Simulation summary

cubic lanthanum ferrite in Pm-3m, cubic, at 4 GPa by GGA-PBE → volume per atom 11 Å^3/atom; vs experimental value: LaFeO3 (Pnma) at ambient pressure: volume = 12.11 Å³/atom (diffraction)
TaBaTe3 in P63/mmc, hexagonal, at 1.5 GPa by PET-OMAD-S (machine-learned potential) → volume per atom 30 Å^3/atom
BiKRb2F6 in Fm-3m, cubic by PET-OMat-S (machine-learned potential) → volume per atom 22 Å^3/atom; vs experimental value: volume = 20.56 Å³/atom (diffraction)
In8SeSTe6 in Cmm2, orthorhombic, +3% uniaxial strain along [001] by PET-MAD-S 1.6 (machine-learned potential) → volume per atom 32 Å^3/atom
MoTa2O8 in Cmmm, orthorhombic by GGA-PBE → volume per atom 14 Å^3/atom
PZT 50/50 in P4mm, tetragonal, +1.6% biaxial strain in the (001) plane by SevenNet-l3i5 (machine-learned potential) → volume per atom 14 Å^3/atom
Au2InAlSb4 in P222, orthorhombic by optB88-vdW → volume per atom 25 Å^3/atom
GaCuSTe in Aem2, orthorhombic by GGA-PBEsol → volume per atom 23 Å^3/atom